Simulation summary

| Crystal | Space group | Method | Remark | Calculated band gap [eV] | observed |
|---|---|---|---|---|---|
| In2CaO4 | Pnma | r2SCANh | - | 3.50 | band gap 3.2 eV (powder, approximate, RuO2-loaded photocatalyst) |
| Cr2Ca5N7 | P-1 | TASK | - | 1.23 | - |
| TaMgLaCaO6 | P21 | HSE06 | - | 6.07 | - |
| NbRbS3 | Cmc21 | r2SCAN | - | 1.20 | - |
| Nb2BaRb2O7 | Fmm2 | HSE06 | - | 3.30 | - |
| spinel Cr2CoO4 | Fd-3m | HSE06 | - | 3.85 | band gap 2.5 eV (single crystal, 10 K, optical conductivity onset from reflectivity) |
| ordered GaAl2O5 | Pnnm | HSE06 | - | 5.66 | - |
| ErCsSe2 | R-3m | HSEsol | 4f levels left out | 2.47 | - |
| In2CuAsTe2 | Cm | HSE06 | - | 0.64 | - |
| Ba3BO3As | P63/mmc | HSE06 | - | 2.25 | - |
| AgAlTe2 | I-42d | DD-r2SCANH with spin-orbit coupling | - | 2.19 | band gap 2.35 eV (chalcopyrite) |
| SnHgLi2Se4 | I-42m | G0W0 with spin-orbit coupling | - | 2.03 | SnHgLi2Se4 (Pmn21): band gap 1.93 eV (single crystal) |